crystal, space group, case, theory, remark, result, observed
hexagonal Li2NF, P-6m2, -, SevenNet-l3i5 (machine-learned potential), -, lowest optical phonon at the zone centre (negative if imaginary) -119.1 cm⁻¹, -
tetragonal Sr2ZrHfO6, P4mm, -, GGA-PBEsol, -, lowest optical phonon at the zone centre (negative if imaginary) 49.13 cm⁻¹, -
cubic Zn3Bi2, Pn-3m, -, SevenNet-0 (machine-learned potential), -, lowest optical phonon at the zone centre (negative if imaginary) -46.07 cm⁻¹, -
1T-niobium diselenide, -, -, GFN1-xTB (tight binding), -, lowest optical phonon at the zone centre (negative if imaginary) 102.7 cm⁻¹, -
trigonal InGaPAs, P3m1, "+1% biaxial strain parallel to (11-20), zero out-of-plane strain", GGA-PBEsol, -, lowest optical phonon at the zone centre (negative if imaginary) 53.46 cm⁻¹, -
monoclinic AuAsP2Se7, C2, -, SevenNet-l3i5+D3(BJ) (machine-learned potential), -, lowest optical phonon at the zone centre (negative if imaginary) 24.03 cm⁻¹, -
tetragonal YCd4SbO4, P4/mmm, -, GGA-PBE, -, lowest optical phonon at the zone centre (negative if imaginary) 39.18 cm⁻¹, -
hexagonal InAlO3, P63/mmc, "(10-10) biaxial strain, ε = +2%", PET-OMAD-S (machine-learned potential), -, lowest optical phonon at the zone centre (negative if imaginary) 87.16 cm⁻¹, -
CsCdBr3, P63/mmc, "+1% uniaxial strain along [0001], other dimensions held", GGA-PBEsol, -, lowest optical phonon at the zone centre (negative if imaginary) 18.37 cm⁻¹; mean electronic relative permittivity 3.539; long-wavelength refractive index (mean over directions) 1.881; birefringence (extraordinary less ordinary index) 0.048, "unstrained CsCdBr3 (P63/mmc): refractive index = 1.76 (at 1000 nm, quoted in a review table)"
rutile hafnium oxide, -, "(001) biaxial strain, ε = -1%", GGA-PBE, -, lowest optical phonon at the zone centre (negative if imaginary) 93.46 cm⁻¹; mean electronic relative permittivity 4.658, unstrained HfO2 (phase not stated): electronic permittivity = 4 (from refractive index squared)
rhombohedral Li2Sn2C3, R3m, -, SevenNet-l3i5 (machine-learned potential), -, lowest optical phonon at the zone centre (negative if imaginary) 77.63 cm⁻¹, -
tetragonal La2NiAlO6, P4/mmm, -, MACE-MPA-0 (machine-learned potential), -, lowest optical phonon at the zone centre (negative if imaginary) 68.23 cm⁻¹, -
β-copper aluminum oxide, -, -, rigid-ion Morse (force field), doubtful: it relaxed to a cell whose proportions differ from the given one's by over 8%, lowest optical phonon at the zone centre (negative if imaginary) 115.9 cm⁻¹, -
tetragonal Cs2Ge2Cl3Br3, P4mm, -, PET-OMat-S (machine-learned potential), -, lowest optical phonon at the zone centre (negative if imaginary) -158.6 cm⁻¹, -
ferroelectric lithium niobate, -, "uniaxial strain ∥ [11-20]: +2.4%, transverse dimensions constant", SevenNet-0 (machine-learned potential), -, lowest optical phonon at the zone centre (negative if imaginary) 131.2 cm⁻¹, -
orthorhombic HfVTi2O8, Cmmm, -, SevenNet-l3i5 (machine-learned potential), -, lowest optical phonon at the zone centre (negative if imaginary) -86.78 cm⁻¹, -
1T-SnSe2, P-3m1, -, PET-MAD-S 1.6+D3(BJ) (machine-learned potential), -, lowest optical phonon at the zone centre (negative if imaginary) 116.9 cm⁻¹, -
ZnSnSb2, I-42d, -, PET-MAD-S 1.6 (machine-learned potential), -, lowest optical phonon at the zone centre (negative if imaginary) 57.19 cm⁻¹, -
hexagonal close-packed magnesium, -, -, GGA-PBE, -, lowest optical phonon at the zone centre (negative if imaginary) 159.4 cm⁻¹, -
cubic PtIn2, Fm-3m, at p = 1 GPa, GGA-PBEsol, -, lowest optical phonon at the zone centre (negative if imaginary) 141.3 cm⁻¹, -
orthorhombic TaWN2, Pmm2, "(010) biaxial strain, ε = +1%", GGA-PBEsol, -, lowest optical phonon at the zone centre (negative if imaginary) 131.6 cm⁻¹, -
rock-salt TiN, Fm-3m, -2.4% uniaxial strain along [111], MEAM (force field), -, lowest optical phonon at the zone centre (negative if imaginary) 472.1 cm⁻¹, -
tetragonal HfGeN2, P4/nmm, -, MACE-MPA-0 (machine-learned potential), -, lowest optical phonon at the zone centre (negative if imaginary) -210.8 cm⁻¹, -
RuPdTi2Ge4, Pm, -, SevenNet-0 (machine-learned potential), -, lowest optical phonon at the zone centre (negative if imaginary) 78.68 cm⁻¹, -